{"formula": "Mg2ZnO3", "sg": "Immm", "case": "-2% equibiaxial strain in (010)", "xc": "revPBE", "volume [Å^3/atom]": 9.8}
{"formula": "Sr3HfTi2O9", "sg": "P-3m1", "case": "+3% (0001) biaxial strain, out-of-plane dimension fixed", "xc": "DFT (PBEsol)", "average nearest-neighbor distance [Å]": 2.153, "minimum first-shell distance around Ti [Å]": 1.975, "longest Ti bond length in the first coordination shell [Å]": 2.009}
{"formula": "GeSi5", "sg": "C2/m", "case": "+1.2% equibiaxial strain in (100)", "xc": "GFN1-xTB (tight binding)", "strain energy [meV atom⁻¹]": 2.798, "half-trace of the in-plane stress tensor (compression negative) [GPa]": 1.633}
{"formula": "LaLuO3", "sg": "P3m1", "xc": "WC", "volume [Å^3/atom]": 14.3}
{"formula": "MnZnO2", "sg": "P3m1", "case": "under uniaxial strain of +1.6% in the [1-100] direction", "xc": "DFT (PBEsol)", "remark": "not the ground state", "theoretical band-gap energy [eV]": 0.00}
{"formula": "Ge2ZrNbO6", "sg": "Amm2", "xc": "DFT (PBE)", "volume [Å^3/atom]": 14.1}
{"formula": "HfTi2TaSi8", "sg": "Pm", "case": "6 GPa", "xc": "DFT (PBEsol)", "volume [Å^3/atom]": 14.1}
{"formula": "CrMoO6", "case": "two-dimensional (2D) nanosheet, strained -0.5% along both in-plane axes", "xc": "DFT (PBEsol)", "average electron effective mass [m0]": 0.92}
{"formula": "In4GaSb3N2", "sg": "Imm2", "xc": "PET-MAD-S 1.6 (machine-learned potential)", "Voigt–Reuss–Hill shear modulus [GPa]": 28.70, "E_Hill [GPa]": 75.25}
{"formula": "BiPO4", "sg": "Cmmm", "xc": "DFT (PBEsol)", "volume [Å^3/atom]": 11.6, "measured": "BiPO4 (P21/m): volume = 13.44 Å³/atom (diffraction)"}
{"formula": "Ga4AlAs5", "sg": "Imm2", "case": "under uniaxial strain of -2.25% in the [100] direction", "xc": "DFT (PBEsol)", "average electron effective mass [m0]": 0.04}
{"formula": "hcp Ir", "xc": "RPBE", "theoretical band-gap energy [eV]": 0.00, "measured": "Ir (phase not stated): band gap = 0 eV (metallic, no gap)"}
{"formula": "MoS2", "case": "two-dimensional (2D) nanosheet, uniaxially strained by +1.5% along a shortest lattice vector", "xc": "DFT (PBEsol)", "average electron effective mass [m0]": 0.43}
{"formula": "cubic perovskite LaGaO3", "xc": "WC", "theoretical band-gap energy [eV]": 3.32, "measured": "LaGaO3 (orthorhombic perovskite, Pnma): band gap = 4.4 eV"}
{"formula": "WMoS4", "sg": "Pmma", "xc": "optB88-vdW", "theoretical band-gap energy [eV]": 0.76, "measured": "WMoS4 (alloy, P63/mmc): band gap = 1.4 eV (photoluminescence at ambient conditions)"}
{"formula": "FeCoNi", "sg": "P3m1", "xc": "PET-OMat-S (machine-learned potential)", "bulk modulus [GPa]": 168, "measured": "FeCoNi (alloy, Fm-3m): bulk modulus = 177 GPa (from single-crystal sound velocities)"}
{"formula": "hexagonal YGaO3", "sg": "P63cm", "xc": "HSE03", "theoretical band-gap energy [eV]": 4.49}
{"formula": "Zn6WTeN8", "sg": "Pm", "case": "+1.2% uniaxial strain along [001]", "xc": "DFT (PBEsol)", "unit-cell parameter a [Å]": 5.327, "b-axis length [Å]": 6.498, "c-axis length [Å]": 5.717, "crystal density [g/cc]": 6.844, "average nearest-neighbor distance [Å]": 1.959, "minimum first-shell distance around N [Å]": 1.870}
{"formula": "Al2PSb", "sg": "P3m1", "case": "under uniaxial strain of -1% in the [11-20] direction", "xc": "DFT (PBEsol)", "remark": "doubtful: the gap is so narrow that the bands may be inverted", "hole eff. mass (directional harmonic avg.) [m0]": 0.268}
{"formula": "NbS2", "case": "two-dimensional (2D) nanosheet", "xc": "DFT (PBE)", "remark": "without LO-TO splitting", "top zone-centre optical mode [1/cm]": 376}
{"formula": "Sb2Ga2PAs3", "sg": "Pm", "xc": "PET-OMat-S (machine-learned potential)", "frequency of the lowest Γ-point optical mode (negative values denote imaginary frequencies) [1/cm]": 41.05}
{"formula": "SnSi3Ge4", "sg": "P-43m", "xc": "DFT (PBE)", "theoretical band-gap energy [eV]": 0.17}
{"formula": "fcc Cu", "xc": "revPBE", "elastic tensor component C44 [GPa]": 73.40, "Poisson's ratio from the Hill-averaged bulk and shear moduli": 0.333, "longitudinal acoustic velocity (polycrystalline average) [km s⁻¹]": 4.711, "transverse wave speed cT in a polycrystalline solid [km s⁻¹]": 2.355, "elastic Debye temperature θD [K]": 340.7, "measured": "C44 = 75 GPa (cubic, single crystal, 298 K), Poisson's ratio = 0.35 (fcc, 293 K), longitudinal speed of sound = 4.76 km/s (polycrystal, 295 K), transverse speed of sound = 2270 m/s (298 K, rolled), Debye temperature = 330 K (single crystal, from elastic constants, from literature single-crystal elastic constants)"}
{"formula": "Li2HfWO6", "sg": "R3", "case": "under uniaxial strain of +2.4% in the [0001] direction", "xc": "DFT (PBE)", "volume [Å^3/atom]": 11.0}
{"formula": "SiAs2O7", "sg": "P63/m", "case": "on the lattice of SiP2O7", "xc": "DFT (PBE)", "average nearest-neighbor distance [Å]": 1.702, "avg. NN distance at the As site (4 neighbors) [Å]": 1.695}
{"formula": "LiAg7", "sg": "Fm-3m", "xc": "r2SCAN meta-GGA", "Poisson's ratio from the Hill-averaged bulk and shear moduli": 0.339, "longitudinal acoustic velocity (polycrystalline average) [km s⁻¹]": 3.825, "transverse wave speed cT in a polycrystalline solid [km s⁻¹]": 1.890, "elastic Debye temperature θD [K]": 245.5}
{"formula": "Al2NP", "sg": "R3m", "case": "under uniaxial strain of +0.8% in the [1-100] direction", "xc": "BLYP", "strain energy [meV atom⁻¹]": 0.424, "uniaxial stress σ (positive in tension) [GPa]": 1.106}
{"formula": "Mg2BVO6", "sg": "R3", "case": "under uniaxial strain of -1.5% in the [11-20] direction", "xc": "PET-MAD-S 1.6 (machine-learned potential)", "strain energy [meV atom⁻¹]": 1.705, "uniaxial stress σ (positive in tension) [GPa]": -3.897}
{"formula": "CsNaSe", "sg": "F-43m", "xc": "MACE-MPA-0 (machine-learned potential)", "volume [Å^3/atom]": 42.2, "measured": "CsNaSe (P4/nmm): volume = 33.56 Å³/atom (diffraction)"}
{"formula": "SiO2", "sg": "C2221", "xc": "SevenNet-0 (machine-learned potential)", "volume [Å^3/atom]": 15.8, "measured": "volume = 15.08 Å³/atom (diffraction)"}
{"formula": "B2 CoAl", "case": "+1% equibiaxial strain in (001)", "xc": "CHGNet 0.3.0 (machine-learned potential)", "frequency of the lowest Γ-point optical mode (negative values denote imaginary frequencies) [1/cm]": 207.7}
{"formula": "CuAu2TeS3I", "sg": "Cm", "xc": "WC", "remark": "doubtful", "hole eff. mass (directional harmonic avg.) [m0]": 1.328}